Crystal & Space group & experiment & Method & Cell volume per atom [Å3/atom] \\
\hline
Co14Al & P42/mnm & - & DFT-r2SCAN & 11.0 \\
AlV(P$_{2}$O$_{7}$)$_{2}$ & P2$_{1}$/c, No. 14 & - & r2SCAN+rVV10 & 11.6 \\
TiGeVO$_{6}$ & P4$_{2}$nm, No. 102 & - & r2SCAN+U & 9.9 \\
WS2 & P-6m2 & WS2 (R3m): volume 17.74 Å³/atom (diffraction) & HSE06+D3 & 18.4 \\
ScHf$_{2}$Ge$_{3}$ & Pnma, No. 62 & - & DFT-r2SCAN & 18.4 \\
KAlGe$_{2}$P$_{4}$ & I-4m2, No. 119 & - & DFT-r2SCAN & 22.3 \\
Sn$_{2}$TeBr$_{2}$ & R-3m, No. 166 & - & rev-vdW-DF2 & 33.5 \\
PtAl$_{7}$F$_{24}$ & P-1, No. 2 & - & r2SCAN0 & 11.5 \\
LuHfO$_{3}$Br & P2$_{1}$/c, No. 14 & - & DFT-r2SCAN & 15.9 \\
BaNi20N4 & P4/mmm & - & DFT-r2SCAN & 12.1 \\
AcI$_{3}$ (actinium iodide) & P-6, No. 174 & - & r2SCAN+rVV10 & 47.2 \\
Zn$_{8}$TlAl$_{7}$As$_{8}$S$_{8}$ & R3m, No. 160 & - & r2SCANh & 21.7 \\
NaB$_{6}$ & Cmmm, No. 65 & - & DFT-r2SCAN & 8.0 \\
Ti$_{2}$Os$_{3}$Ge & P-3m1, No. 164 & - & DFT-r2SCAN & 14.3 \\
BPH & P-3m1, No. 164 & - & DFT-r2SCAN & 11.9 \\
MgIn$_{9}$ & P4/mmm, No. 123 & - & r2SCAN+rVV10 & 25.1 \\
brownmillerite-type Sr$_{2}$In$_{2}$O$_{5}$ & - & volume 15.46 Å³/atom (diffraction) & DFT-r2SCAN & 15.6 \\
Sc$_{3}$Sb$_{2}$N$_{2}$ & P-3m1, No. 164 & - & DFT-r2SCAN & 18.6 \\
La$_{32}$RuTe$_{23}$ & I-4, No. 82 & - & r2SCAN+rVV10 & 31.5 \\
SbO(SO$_{4}$)F & P2$_{1}$/c, No. 14 & - & r2SCAN+rVV10 & 12.1 \\
Rb2HfSI4 & P4/mmm & - & r2SCAN+rVV10 & 40.6 \\
LaIr3B2 & P6/mmm & volume 13.82 Å³/atom (diffraction) & r2SCAN+rVV10 & 13.8 \\
NaLiGe & R-3m, No. 166 & - & r2SCAN+rVV10 & 21.1 \\
Sc$_{3}$Zr$_{2}$Pt$_{3}$ & P6$_{3}$/mcm, No. 193 & - & DFT-r2SCAN & 19.7 \\
Cs$_{2}$AgCl$_{3}$ & Pnma, No. 62 & volume 34.51 Å³/atom (diffraction) & r2SCAN+rVV10 & 33.7 \\
BaNb$_{2}$O$_{5}$ & Cmmm, No. 65 & - & DFT-r2SCAN & 12.8 \\
TlGeSbO$_{6}$ & P312, No. 149 & - & DFT-r2SCAN & 11.9 \\
Cs$_{6}$InGaNb$_{8}$W$_{8}$O$_{48}$ & P1, No. 1 & - & r2SCAN+U & 15.8 \\
ThTaN$_{3}$ & R-3c, No. 167 & - & DFT-r2SCAN & 13.1 \\
ZnSnN$_{2}$ (zinc tin nitride) & Pmc2$_{1}$, No. 26 & - & r2SCAN+rVV10 & 13.4 \\
SrTiV$_{2}$O$_{8}$ & C2/m, No. 12 & - & DFT-r2SCAN & 14.4 \\
AgBe₄VO₇ & P6₃mc, No. 186 & - & DFT-r2SCAN & 8.3 \\